{"compound": "FrYSe2", "space_group": "R-3m", "system": "uniaxial [11-20] strain of -0.8%", "method": "HSE06 hybrid DFT", "lattice constant a [angstrom]": 4.260, "lattice parameter c [angstrom]": 25.49, "theoretical density [g/cm³]": 5.874, "average nearest-neighbour interatomic distance [angstrom]": 3.084, "shortest Fr nearest-neighbour distance [angstrom]": 3.651, "longest Fr bond length in the first coordination shell [angstrom]": 3.652}
{"compound": "MgAg2SnS4", "space_group": "P-42m", "system": "-3% biaxial strain in the (001) plane", "method": "r2SCAN+D3(BJ)-ATM", "volume per atom [Å³/atom]": 23.1}
{"compound": "Fr2Cs3RbH6", "space_group": "Cm", "method": "PET-MAD-S 1.6 (machine-learned potential)", "remark": "without LO-TO splitting", "highest-frequency Γ mode without LO–TO splitting [1/cm]": 699}
{"compound": "NbOCl2Br", "space_group": "C2/m", "method": "rVV10", "lowest optical phonon frequency at Γ (imaginary shown as negative) [1/cm]": -111.0}
{"compound": "Zr6Ti4MgAg", "space_group": "I4/mmm", "method": "r2SCAN meta-GGA", "volume per atom [Å³/atom]": 20.6}
{"compound": "NbRuFe4", "space_group": "F-43m", "method": "WC", "magnetic moment per atom [Bohr magnetons per atom]": 1.39}
{"compound": "Li2BaCaSb2", "space_group": "P-3m1", "method": "SCAN", "theoretical bandgap energy [eV]": 0.66}
{"compound": "MoW2Co", "space_group": "Ama2", "method": "MS1", "volume per atom [Å³/atom]": 14.5}
{"compound": "Si2CGe", "space_group": "P63mc", "system": "(0001) biaxial strain, ε_∥ = -2.25%, ε_⊥ = 0", "method": "r2SCAN meta-GGA", "electrical resistivity at 300 K [μΩ cm]": 40.5}
{"compound": "BaZrO3", "space_group": "I4/mcm", "system": "+3% [110]/[001] shear strain", "method": "r2SCAN+D3(BJ)-ATM", "energy difference ΔE with respect to the unstrained lattice [meV atom⁻¹]": 3.668, "shear stress τ [GPa]": 2.694}
{"compound": "Pt4GaSi", "space_group": "P4/mmm", "method": "LAK", "volume per atom [Å³/atom]": 16.4}
{"compound": "TiAg5", "space_group": "P4/mmm", "method": "HSE06 hybrid DFT", "remark": "doubtful: it includes the strain energy of another functional's geometry", "ΔE_f [eV per atom]": 0.08}
{"compound": "Ba3GaO", "space_group": "Pm-3m", "method": "GGA-PBEsol", "mean density of states in a window of roughly ±0.2 eV centred on E_F [states/eV per atom]": 0.940, "Voigt–Reuss–Hill shear modulus [GPa]": 17.72, "Hill-averaged Young's modulus [GPa]": 45.82, "single-crystal elastic constant C11 [GPa]": 62.21, "single-crystal elastic constant C12 [GPa]": 24.26, "single-crystal elastic constant C44 [GPa]": 16.93}
{"compound": "ScMo5", "space_group": "Cmmm", "method": "revTPSS", "mean density of states in a window of roughly ±0.2 eV centred on E_F [states/eV per atom]": 0.576}
{"compound": "LaZrPd2Sb2", "space_group": "P-3m1", "method": "MACE-MPA-0 (machine-learned potential)", "single-crystal elastic constant C44 [GPa]": 41.86, "Poisson's ratio (Voigt–Reuss–Hill average)": 0.325, "longitudinal sound speed in the polycrystalline material [km s⁻¹]": 4.185, "transverse wave speed c_T in a polycrystalline solid [km s⁻¹]": 2.132, "Debye temperature derived from elastic moduli [K]": 251.0}
{"compound": "GaAl2P2As", "space_group": "P3m1", "method": "GGA-PBEsol", "volume per atom [Å³/atom]": 21.1}
{"compound": "PtBr2ClI", "space_group": "C2/m", "method": "HISS+SOC", "theoretical bandgap energy [eV]": 1.26}
{"compound": "GaB4P4Sb", "space_group": "Imm2", "method": "PET-OMAD-S (machine-learned potential)", "volume per atom [Å³/atom]": 14.2}
{"compound": "Ir2NiGa", "space_group": "P4/mmm", "method": "r2SCAN meta-GGA", "volume per atom [Å³/atom]": 13.0}
{"compound": "AsP", "space_group": "P-3m1", "system": "under an applied pressure of 2 GPa", "method": "r2SCAN+D4", "mean density of states in a window of roughly ±0.2 eV centred on E_F [states/eV per atom]": 0.147}
{"compound": "LaPd4Zn", "space_group": "Cmmm", "system": "under biaxial strain of -1.5% in the (100) plane", "method": "TM", "mean density of states in a window of roughly ±0.2 eV centred on E_F [states/eV per atom]": 0.379, "energy difference ΔE with respect to the unstrained lattice [meV atom⁻¹]": 6.873, "mean biaxial stress (tension positive) [GPa]": -3.646}
{"compound": "Pt3Al", "space_group": "Pm-3m", "system": "+0.8% biaxial strain in the (110) plane", "method": "r2SCAN meta-GGA", "lowest optical phonon frequency at Γ (imaginary shown as negative) [1/cm]": 91.96}
{"compound": "L12 Ni3Sn", "space_group": "Pm-3m", "system": "-0.8% uniaxial strain along [001]", "method": "GGA-PBEsol", "mean density of states in a window of roughly ±0.2 eV centred on E_F [states/eV per atom]": 0.685, "mean magnitude of the group velocity on the Fermi surface [10⁵ m/s]": 1.489, "energy difference ΔE with respect to the unstrained lattice [meV atom⁻¹]": 0.424, "σ (uniaxial, tension positive) [GPa]": -1.403}
{"compound": "CdRuF6", "space_group": "R-3", "method": "DFT-LDA", "magnetic moment per atom [Bohr magnetons per atom]": 0.25}
{"compound": "Ni2GaSi", "space_group": "P4/mmm", "method": "PET-OMat-S (machine-learned potential)", "remark": "without LO-TO splitting", "highest-frequency Γ mode without LO–TO splitting [1/cm]": 329}
{"compound": "β-Sn", "space_group": "I41/amd", "system": "uniaxial [001] strain of +0.5%", "method": "r2SCAN meta-GGA", "lowest optical phonon frequency at Γ (imaginary shown as negative) [1/cm]": 49.29}
{"compound": "Sn2TeSe5S", "space_group": "Cm", "method": "r2SCAN+D3(BJ)", "average distance from S to its 3 nearest neighbors [angstrom]": 2.628, "average distance from Se to its 3 nearest neighbors [angstrom]": 2.743}
{"compound": "Sr2LaNbO6", "space_group": "C2/m", "method": "AM05", "remark": "doubtful", "electron effective mass m* [m_e]": 0.86}
{"compound": "PbSn2ZnTe4", "space_group": "C2/m", "method": "HSE06 hybrid DFT", "ΔE_f [eV per atom]": -0.29}
{"compound": "anatase-type ZrO2", "system": "under biaxial strain of -1.2% in the (110) plane", "method": "MS-B86bl", "volume per atom [Å³/atom]": 14.4, "measured": "unstrained ZrO2 (P21/c): volume = 11.88 Å³/atom (diffraction)"}
{"compound": "NaBi2TaO6", "space_group": "R3", "system": "under biaxial strain of -3% in the (10-10) plane", "method": "r2SCAN meta-GGA", "lattice parameter c [angstrom]": 14.21, "theoretical density [g/cm³]": 8.548, "average nearest-neighbour interatomic distance [angstrom]": 2.066, "shortest O nearest-neighbour distance [angstrom]": 1.912, "longest O bond length in the first coordination shell [angstrom]": 2.528, "strain along the (10-10) plane normal [%]": 3.479}
{"compound": "Mn3FeAl4", "space_group": "P4/mmm", "system": "under biaxial strain of +1.5% in the (110) plane", "method": "HSE03", "remark": "doubtful: it relaxed to a cell whose proportions differ from the given one's by over 8%", "mean density of states in a window of roughly ±0.2 eV centred on E_F [states/eV per atom]": 0.363, "near-E_F spin polarization [%]": -53.59, "largest local magnetic moment (spin contribution) [μB]": 4.071, "energy difference ΔE with respect to the unstrained lattice [meV atom⁻¹]": 3.493, "mean biaxial stress (tension positive) [GPa]": 1.349}